r2SCAN predicts that a TaWMo₃(010) slab in No. 8 (6.7 Å thick) has a density of states within about 0.2 eV of the Fermi energy of 0.885 states/eV per atom.
PBE+D3(BJ) predicts that 3C-gallium phosphide has a volume per atom of 20.7 Å3/atom. Experiment gives it a volume of 20.24 Å³/atom (diffraction).
PBEsol predicts that SrAl₂Si₂ in No. 164 has a volume per atom of 22.2 Å3/atom.
PBEsol gives the (11-20) surface of Be3HgS2Se2 in R3m (3.6 Å film) a computed direct band gap of 2.644 eV.